DFT results

Q: What does DFT-PBE give for InVC2 in P3m1 (-2% uniaxial strain along [0001]) (remark: doubtful)?
A: The density of states within about 0.2 eV of the Fermi level is 0.292 states/eV per atom.

Task: estimate the DFT-PBE result for Al4P3As in P-4m2 (+1.5% biaxial strain in the (001) plane) (remark: doubtful).
Answer: mean electron effective mass 0.34 m_e

Task: estimate the DFT-PBEsol result for tetragonal SrRuO3 in I4/mcm (remark: doubtful: it includes the strain energy of another functional's geometry).
Answer: formation energy -1.86 eV/atom

Task: estimate the DFT-r2SCAN result for D022 TaAl3 in I4/mmm (remark: without LO-TO splitting).
Answer: highest zone-center phonon frequency 369 cm-1

Task: estimate the DFT-PBE result for tetragonal ZrTiO4 in I-4m2 (+3% uniaxial strain along [001], other dimensions held).
Answer: hole mass (harmonic mean over directions) 3.551 m_e, energy relative to the unstrained cell 6.868 meV/atom and uniaxial stress, positive in tension 5.932 GPa

Q: What does PET-OMAD-S (machine-learned potential) give for monoclinic Ta2WPtSi4 in Pm (+0.75% uniaxial strain along [010])?
A: The energy relative to the unstrained cell is 0.286 meV/atom and the uniaxial stress, positive in tension is 0.810 GPa.

Task: estimate the DFT-PBE result for orthorhombic InGa2N2Sb in Imm2.
Answer: density of states within about 0.2 eV of the Fermi level 0.173 states/eV per atom

Q: What does DFT-r2SCAN give for wurtzite MgTe?
A: The volume is 33.7 Å³/atom.
In the lab, MgTe (P63mc) shows a volume of 32.42 Å³/atom (diffraction).